Computed values

| compound | symmetry | case | functional | remark | result | expt. |
|---|---|---|---|---|---|---|
| beryllium-doped GaAs with a dopant concentration of 10^18.5 cm⁻³, grown at 850 °C and anion share 0.75 | - | - | VASP (PBEsol with hybrid band edges) | - | log₁₀ of the valence-band hole concentration in cm⁻³ 18.50; E_A − E_V 0.0202 eV; log₁₀(solubility/cm⁻³) 20.24; chemical-potential supersaturation -0.784 eV | - |
| Ruddlesden–Popper Cs2PbBr4 | - | - | r²SCAN | - | magnetization M 0.0 μB per atom | - |
| KPF6 | R-3 | - | r²SCAN | - | volume per atom 13 A^3/atom | KPF6 (Pa-3): volume = 14.32 Å³/atom (diffraction) |
| Br\|Si3\|CN at −2% strain with 25×10¹² electrons per cm² | - | - | Quantum ESPRESSO (PBE, charged gate) | - | Stark shift of the band gap 17 meV; gate bias 1.92 V; capacitance-equivalent thickness (CET) 1.37 nm | - |
| CH3/SiH3-functionalized Ge(111) surface (coverages of ⅔ and ⅓, respectively) at a strain of +0.5% | - | - | GGA-PBEsol | - | E_graft 0.264 eV per site | - |
| Hf3Mo2C4 (31-2) | C2/m, monoclinic | - | RPBE | - | DFT-RPBE adsorption energy E_ads of H -0.59 eV; DFT-RPBE adsorption energy E_ads of N -1.18 eV; ΔE_H* − ΔE_N* (RPBE) 0.59 eV | - |
| PdPBr | Cmcm, orthorhombic | - | r²SCAN | - | density ρ 5.35 g/cm³; energy relative to the most stable decomposition products 9 meV per atom; cohesive energy per atom 3.41 eV atom⁻¹ | - |
| ordered Sn0.5Ge0.5O | P21, monoclinic | - | vdW-DF3-opt2 | - | density ρ 5.16 g/cm³ | - |
| AlSb doped to 10^19.73 cm⁻³ with zinc, grown at 900 °C in 10^−1 bar of hydrogen with the anion chemical potential a fraction 0.8 of the way from the anion-poor to the anion-rich limit, and subsequently annealed at 450 °C | - | - | VASP (PBEsol with hybrid band edges) | - | log₁₀ of the valence-band hole concentration in cm⁻³ 19.71; log₁₀(solubility/cm⁻³) 20.18; chemical-potential supersaturation -0.182 eV | - |
| Si: the Si(001) surface with 1 B, 2 Cl and 2 H added, structure a23942 | - | - | r²SCAN | - | energy relative to the initial configuration -0.06 eV | - |
| alpha-ZrNCl | - | - | vdW-DF-cx | - | ΔH_f -2.0 eV atom⁻¹ | - |
| Si2O3S | Ima2 | - | r²SCAN+rVV10 | - | ΔH_f -2.4 eV atom⁻¹ | - |
| La2AgAu | Fm-3m, cubic | - | GGA-PBE | - | ΔH_f -0.5 eV atom⁻¹ | - |
| ZrTa4B10 | P-6m2, hexagonal | - | r²SCAN | - | volume per atom 10 A^3/atom | - |
| ZIF built from Zn nodes and 2-CH3 linkers containing N in positions 4 and 5 | - | - | Our DFT code (PBE-D3) | - | stiffness under uniform strain 10.3 GPa; ε_s 2.41; density ρ 0.934 g/cm³ | - |
| tetrazine-pillared Zn[Pt(CN)4] framework at a strain of −0.4% | - | - | r²SCAN-D4 | - | E_bind(SO2) 62.2 kJ/mol; E_bind(N2O) 33.3 kJ/mol; density ρ 1.93 g/cm³; pore limiting diameter 4.0 Å | - |
| NbRhSb | Pnma | - | r²SCAN | - | volume per atom 18 A^3/atom | - |
| HoIrSi3 | I4mm, tetragonal | - | r²SCAN | 4f moments left out | magnetization M 0.0 μB per atom | - |
| RbAcS2 | R-3m, rhombohedral | P incorporated on the S sublattice | r²SCAN, against HSE06's band edges | - | donor ionisation energy (E_C − E_D) 2.72 eV | - |
| La3Te2I2 | R-3m, rhombohedral | - | vdW-DF3-opt2 | - | density ρ 6.03 g/cm³; density of states at the Fermi level 0.809 per eV per atom | - |
| GaInSb2 | - | - | golden rule with model ε(q) on k·p from HSE with spin-orbit coupling, exact exchange interpolated by composition | - | log10 of the phononless electron Auger coefficient -26.42 cm⁶/s; log₁₀ C_p (direct Auger) -26.24 cm⁶/s | - |
| SrCuSi (10-13) | P63/mmc, hexagonal | - | r²SCAN+rVV10 | - | specific surface energy 1.1 J/m2 | - |
| Ir2SiB2 | I4/mmm, tetragonal | - | GGA-PBE | - | density ρ 12.81 g/cm³; energy relative to the most stable decomposition products 131 meV per atom; cohesive energy per atom 6.57 eV atom⁻¹; density of states at the Fermi level 0.31 per eV per atom | - |
| TaO2F | Pmma, orthorhombic | spin-unpolarized | r²SCAN+rVV10 | - | ΔH_f -3.3 eV atom⁻¹ | - |